DFT results

Task: estimate the r2SCAN result for W₃B₂C₂ [P6₃/mmc, No. 194].
Answer: calculated density 14.08 g/cc, E_hull (compound itself excluded from the hull) 92 meV atom⁻¹, cohesion energy 7.53 eV per atom and DOS at EF 0.22 per eV per atom

Task: estimate the revTPSS result for Cu3Cd2Ge [P4132].
Answer: calculated density 9.17 g/cc and DOS at EF 0.27 per eV per atom

Q: What does r2SCAN give for a neutral Sn monovacancy (V_Sn) in La₅RhSn₄ [Cmcm, No. 63] (tin chemical potential at its upper limit)?
A: The formation energy is 2.2 eV.

Task: estimate the r2SCAN+rVV10 result for stannic oxide (SnO₂) [P2₁/c, No. 14].
Answer: atomic volume 12 Å³/atom
In the lab, SnO2 (P42/mnm) shows a volume of 11.92 Å³/atom (diffraction).